Compound, Symmetry, Case, Method, Remark, Theoretical lowest direct bandgap [eV], measured
AuI3Rb(100) surface, C2/m, thickness t = 11.7 Å, HSE06@PBE, -, 1.387, -
wurtzite AlP(10-10) surface, P6_3mc, thickness t = 13.5 Å, HSE06@PBE, -, 2.712, "bulk AlP (zincblende, F-43m): smallest direct gap 3.63 eV (at zone centre, extrapolated to 0 K)"
HfZrS4, P2/m, -, HSE06@PBE, -, 1.822, -
PtS4Sn, P2/m, "2D sheet, 1 layer thick", HSE06@PBE, -, 2.567, -
ordered MgS0.5Se0.5(11-20) surface, R3m, thickness t = 6.2 Å, DFT (PBE), -, 2.744, -
Hf2PtNiGe2, R3m, "(11-20) surface, 8.4 Å film", DFT (PBEsol), doubtful: the gap is so narrow that the bands may be crossed or inverted, 0.182, -
LiZnP, -, "(110) film, about 8 Å thick", HSE06@PBE, -, 2.286, -
N2ScY(110) surface, P4/mmm, thickness t = 9.5 Å, HSE03, -, 0.927, -
ordered Ge0.5Si0.5O2, C222_1, -, DFT (PBE), -, 4.128, -
A-type Lu2O3, -, -, DFT (PBE), -, 3.927, "Lu2O3 (cubic, Ia-3): band gap 5.8 eV"
zinc-blende SiGe, F-43m, "(110) surface, 7.9 Å film, hydrogen-capped", revTPSS, -, 1.246, -
CdMgSTe(11-20) surface, R3m, thickness t = 4.3 Å, DFT-LDA, -, 2.690, -
HgZnSe2, P3m1, "(11-20) surface, 8.5 Å film", HSE06 hybrid DFT, -, 1.993, -
ScBiSb2Te6, Cm, -, rVV10, -, 0.565, -
ordered GaAs0.2Sb0.8(100) surface, I-4, thickness t = 19.0 Å, HSE06@PBE, -, 1.286, "bulk GaAs0.2Sb0.8 (alloy, F-43m): band gap 0.68 eV (polycrystal, 300 K, optical)"
layered hexagonal AlN, P6_3/mmc, -, HSE06 hybrid DFT, -, 4.541, "AlN (F-43m): smallest direct gap 5.93 eV (film, spectroscopic ellipsometry)"
Lu2Si2O7, C2/m, "(110) surface, 10.6 Å film", HSE06@PBE, -, 5.927, "bulk Lu2Si2O7 (C2/m): optical gap 7.15 eV (10 K, exciton peak in synchrotron VUV luminescence excitation)"
Au2Br3Cl3Cs2, Fmm2, -, HSE06@PBE, -, 1.495, -
ordered Al0.5Ga0.5As, Cm, -, r2SCAN meta-GGA, -, 1.434, -
ordered Sc0.5Al0.5N(110) surface, P4/mmm, thickness t = 6.5 Å, r2SCAN meta-GGA, -, 1.670, -
AsLiMg(110) surface, F-43m, thickness t = 4.4 Å, HSE06@PBE, -, 2.330, -
ordered SnSe0.25S0.75, Pm, -, DFT (PBE), -, 0.871, "SnSe0.25S0.75 (alloy, orthorhombic, Pnma): smallest direct gap 1.2 eV (film, UV-Vis transmission)"
SSn(110) surface, Pnma, thickness t = 7.5 Å, DFT (PBEsol), -, 1.084, "bulk SSn (orthorhombic, Pnma): smallest direct gap 1.3 eV"
ordered RbCl0.5I0.5(110) surface, P4/mmm, thickness t = 14.6 Å, HSE06@PBE, -, 4.501, -